| Crystal | Space group | System | Theory | Remark | Calculated direct gap Eg,dir [eV] | measured |
|---|---|---|---|---|---|---|
| MgZnF4 | Cmmm | - | HSE06@PBE | - | 7.788 | - |
| PbCdSSe | R3m | (11-20)-oriented surface, 8.3 Å thick film | HSE06@PBE | - | 2.469 | - |
| WMoSe4 | Pmma | sheet, 1 layer | PBE+D3(BJ) | - | 1.520 | bulk WMoSe4 (alloy, P63/mmc): smallest direct gap 1.6 eV (80 K, reflectance) |
| ScInN2 | P4/mmm | (110) surface, 4.6 Å film | HSE06 | - | 1.403 | - |
| WMoS4 | Pmmn | - | PBE+D3(BJ) | - | 1.432 | WMoS4 (alloy, P63/mmc): smallest direct gap 1.92 eV (80 K, reflectance) |
| In3GaN4 | R3m | (11-20)-oriented surface, 8.6 Å thick film | PBE0 | - | 2.055 | - |
| CdZnTe2 | P3m1 | (11-20)-oriented surface, 6.6 Å thick film | HSE06@PBE | - | 2.667 | - |
| GeSiP2 | Cm | - | PBEsol+D3 | - | 0.288 | - |
| WSSe | Imm2 | sheet, 1 layer | rev-vdW-DF2 | - | 1.655 | WSSe (alloy, P63/mmc): optical gap 1.77 eV (1 layer, micro-photoluminescence peak) |
| ScTlS2 | P63/mmc | (11-20)-oriented surface, 3.7 Å thick film | r²SCAN | - | 2.952 | - |
| Al2SiO5 | Cmcm | (001)-oriented surface, 4.5 Å thick film | HSE06@PBE | - | 4.623 | bulk Al2SiO5 (Pnma): band gap 9.1 eV (single crystal, XPS valence edge plus core-level electron energy loss onset) |
| low cristobalite (SiO2) | - | (001)-oriented surface, 5.3 Å thick film | PBEsol | - | 3.414 | bulk SiO2 (P42/mnm): optical gap 8.75 eV (single crystal, 290 K, optical absorption threshold) |
| TiO2 | Pnma | (001) surface, 4.5 Å film | rSCAN | - | 2.531 | bulk TiO2 (anatase, I41/amd): smallest direct gap 3.98 eV (experiment quoted from earlier work) |
| AlN | - | (11-20)-oriented surface, 4.7 Å thick film | PBE0@PBE | - | 3.937 | bulk AlN (adamantine, P63mc): band gap 6.2 eV (300 K) |
| GaAl3N4 | Cm | (010)-oriented surface, 7.8 Å thick film | PBEsol | - | 2.447 | GaAl3N4 (alloy, P63mc): band gap 5.2 eV (film, doped, 295 K, photoluminescence) |
| Sc2InN3 | P-3m1 | (10-10) surface, 8.4 Å film | PBEsol | - | 0.320 | - |
| YScInN3 | I4mm | (110) surface, 7.1 Å film | PBEsol | - | 0.727 | - |
| chalcopyrite CuGaTe2 | - | (110)-oriented surface, 6.4 Å thick film | r²SCAN | - | 0.890 | bulk CuGaTe2 (chalcopyrite, I-42d): band gap 1.23 eV |
| wurtzite ZnS | - | (10-10)-oriented surface, 13.1 Å thick film | HSE06@PBE | - | 3.489 | bulk ZnS (2H, P63mc): band gap 3.91 eV (2 K, gap at Gamma) |
| InI | Cmcm | 2D sheet, number of layers: 1 | HSE06@PBE | - | 2.876 | - |
| rutile HfO2 | - | (001)-oriented surface, 6.4 Å thick film | HSEsol | - | 5.688 | bulk HfO2 (phase not stated): smallest direct gap 5.9 eV |
| rock salt PbSe | - | (110)-oriented surface, 8.8 Å thick film | HSE06 | - | 1.802 | bulk PbSe (rocksalt, Fm-3m): smallest direct gap 0.29 eV (300 K, direct) |
| BiAlS3 | P3m1 | 2D sheet, 2-layer | HSEsol | - | 1.468 | - |
| AuCu3O2 | R-3m | - | WC | doubtful: the gap is so narrow that the bands may be crossed or inverted | 0.194 | - |
| sinoite (Si2N2O) | - | - | PBE | - | 5.803 | - |
| SnGeSe2 | Cmc21 | (110)-oriented surface, 4.2 Å thick film | HSE06@PBE | - | 1.851 | - |
| AlBN2 | P3m1 | (11-20) surface, 8.6 Å film | PBE0@PBE | - | 4.633 | - |
| SiGe | R-3m | (10-10)-oriented surface, slab thickness 6.9 Å, H-passivated | PBEsol | - | 1.391 | - |
| Na5Cl3Br2 | C2/m | (100)-oriented surface, 9.1 Å thick film | HSE06@PBE | - | 5.545 | - |
| CuInTe2 | I-42d | - | LDA | doubtful: the gap is so narrow that the bands may be crossed or inverted | 0.094 | band gap 1.06 eV |
| anatase-type ZrO2 | - | (110)-oriented surface, 7.1 Å thick film | HSE06@PBE | - | 5.223 | bulk ZrO2 (monoclinic, P21/c): smallest direct gap 5.3 eV (electron energy loss spectroscopy) |
| K2Na3Cl5 | I4/mmm | (100)-oriented surface, 8.4 Å thick film | r²SCAN0+D4 | - | 6.758 | - |